First-principles data

formula & symmetry & case & experiment & functional & result \\
\hline
TaNb2Mo & Immm & on the lattice of HfNb2Mo & - & AM05 & D(E) averaged from about 0.2 eV below to about 0.2 eV above E_F 1.012 states/eV per atom; mean Fermi velocity ⟨v_F⟩ 4.458 10⁵ m/s \\
Mn2AlB2 MAB phase & #65 & under uniaxial strain of +2% in the [100] direction, other dimensions fixed & unstrained Mn2AlB2 (Cmmm): ordered moment = 0.71 μB (for Mn, 1.6 K, neutron powder diffraction) & DFT (r2SCAN) & D(E) averaged from about 0.2 eV below to about 0.2 eV above E_F 0.325 states/eV per atom; spin polarization near E_F 58.65 %; largest on-site spin moment 0.544 Bohr magnetons; E(ε) − E(0) 5.161 meV atom⁻¹; σ (uniaxial, tension positive) 9.173 GPa \\
Y4Sn2N & #139 & - & - & DFT (LDA) & D(E) averaged from about 0.2 eV below to about 0.2 eV above E_F 0.830 states/eV per atom \\
Y3Au2Si & #123 & - & - & DFT (r2SCAN) & D(E) averaged from about 0.2 eV below to about 0.2 eV above E_F 0.602 states/eV per atom; Drude plasma energy ħω_p averaged over directions 4.384 eV; bare in-plane plasma frequency ω_p,ab 4.691 eV; Drude plasma frequency for light polarized along c 3.695 eV; direction-averaged ρλ 15.48 10⁻¹⁶ Ω m²; resistivity–mean free path product in the basal plane 13.06 10⁻¹⁶ Ω m² \\